Calculated properties

Crystal  Space group  System  Method  Remark  Formation energy [eV per atom]  lab value
α-Ta5Si3  I4/mcm  -  rev-vdW-DF2  doubtful: it includes the strain energy of another functional's geometry  -0.59  formation enthalpy -439 kJ/mol, or -0.569 eV/atom (powder, Knudsen effusion or EMF measurements)
CdMg3S4  P3m1  -  SevenNet-0 (machine-learned potential)  -  -1.22  -
CSi2O6  C222  -  r2SCAN  -  -2.24  -
K$_{2}$CuFeH$_{6}$  P4/mmm  -  PBE  -  0.04  -
SnC$_{7}$  P$\bar{4}$3m  -  PBE  -  1.31  -
Ti$_{4}$Co$_{7}$Ge$_{6}$  Im$\bar{3}$m  -  PBE  doubtful: it includes the strain energy of another functional's geometry  -0.43  -
TaWS$_{2}$Se$_{2}$  P$\bar{6}$m2  -  PBE+D3(BJ)  -  -0.82  -
ordered Ta$_{0.75}$Nb$_{0.25}$O$_{2}$  P2/m  -  LDA  -  -3.04  -
ordered Ta$_{0.5}$Nb$_{0.5}$N  Pm  -  PET-OMAD-S (machine-learned potential)  -  -1.30  -
SrV$_{2}$Nb$_{2}$O$_{9}$  Aea2  -  PBE+U  -  -2.89  -
MnNiC$_{2}$O$_{6}$  R$\bar{3}$  -  PBE  -  -1.31  -
Tl$_{2}$PbSnF$_{6}$  P4/mmm  -  r2SCAN  -  -2.14  -
LaScAl$_{2}$O$_{6}$  I$\bar{4}$2m  -  r2SCAN  -  -3.54  -
LiCoAs  P4/nmm  -  AM05  doubtful: it includes the strain energy of another functional's geometry  -0.50  -
LuGa3O6  Cm  -  PBEsol  doubtful: it relaxed to a cell whose proportions differ from the given one's by over 8%  -2.25  -
CdSnHg$_{2}$Te$_{4}$  Pmmm  -  PBEsol  -  -0.17  -
ordered AgCl$_{0.8}$Br$_{0.2}$  I4/mmm  -  PET-OMat-S (machine-learned potential)  -  -0.54  -
Nd$_{2}$ZnTiO$_{6}$  P4/mmm  -  PBEsol  -  -2.83  -
cubic CaTiO$_{3}$  -  initialized in Pm-3m symmetry  PBEsol  doubtful: it includes the strain energy of another functional's geometry  -3.20  CaTiO3 (Pnma): formation enthalpy -1661 kJ/mol (298 K, Kubaschewski's thermochemical tables)
Na$_{2}$MnInF$_{7}$  Ima2  -  PBE+U  -  -2.95  -
HfSiC2  P3m1  -  PET-OMat-S (machine-learned potential)  -  -0.07  -
TiNbSi$_{4}$  F222  -  LDA  -  -0.65  -
AuGaAl  F$\bar{4}$3m  -  SevenNet-0 (machine-learned potential)  -  -0.34  -
Rb$_{2}$CuFeF$_{6}$  I4/mmm  -  PBE+U  -  -2.57  -